Within PBEsol, Ti2CuAl3 (P63/mmc) (under +1.2% shear between [11-20] and [0001]) is found to have a density of electronic states g(E) within roughly 0.4 eV on either side of the Fermi level of 0.819 states/eV per atom, a spin polarisation of the electronic states near the Fermi level of -6.11 %, a maximum spin magnetic moment on a single atom of 0.260 μ_B, a strain energy of 0.582 meV atom⁻¹ and a tangential stress of 1.051 GPa.

ordered InP0.5As0.5 (P4/mmm) was studied in r2SCAN, where its lattice constant a equals 3.957 angstrom, its c lattice constant equals 5.593 angstrom, its density equals 6.362 g/cm^3 and its mean NN distance equals 2.796 angstrom.

Within r2SCAN, MgVO2 (C2/m) is found to have a G_VRH of 124.0 GPa, a VRH Young's modulus of 303.3 GPa, a maximum spin magnetic moment on a single atom of 2.486 μ_B, an isotropic Poisson ratio (VRH) of 0.222, a longitudinal sound velocity vl (polycrystalline) of 8.639 km s⁻¹ and a transverse elastic wave velocity in the polycrystal of 5.162 km s⁻¹.

Within MS2, Ti2Rh2ZnCu (C2/m) is found to have a density of electronic states g(E) within roughly 0.2 eV on either side of the Fermi level of 0.650 states/eV per atom.

Sc2NiB4 (Ibam) was studied in BEEF-vdW, where its density of electronic states g(E) within roughly 0.4 eV on either side of the Fermi level equals 0.461 states/eV per atom.

M-Nb2O5 was studied in r2SCAN, where its computed minimum direct band gap equals 2.416 eV. When Nb2O5 (orthorhombic T-phase, Pbam) is measured, the band gap is 3.42 eV (powder, UV-vis spectroscopy).

Within r2SCAN, Ni5Bi3In4 (P3m1) is found to have a density of electronic states g(E) within roughly 0.4 eV on either side of the Fermi level of 0.624 states/eV per atom.

Within rSCAN, LuAlO3 (R3m) is found to have an electron effective mass of 1.66 m0.